| Crystal | Symmetry | Method | Remark | Result | measured |
|---|---|---|---|---|---|
| LiBH4 | Pnma | r2SCAN+D3 | - | length of lattice vector a 6.915 Å; b-axis length 4.318 Å; c-axis length 6.544 Å | - |
| hexagonal ZrIrSn intermetallic | #190 | PET-OMATPES (a learned potential that was trained on r2SCAN), at its own relaxed structure and not DFT's | - | formation enthalpy -0.84 eV per atom | - |
| monoclinic KBaB5O9 | #14 | HSE06 | - | length of lattice vector a 6.690 Å; b-axis length 14.581 Å; c-axis length 8.584 Å; lattice angle β 104.56 degrees | - |
| monoclinic nickel tungstate | - | r2SCAN+U | without LO-TO splitting | highest phonon wavenumber at q = 0 (without LO–TO splitting) 893 cm-1 | highest zone-centre phonon = 890 cm⁻¹ (wolframite, monoclinic P2/c, powder, Raman spectroscopy) |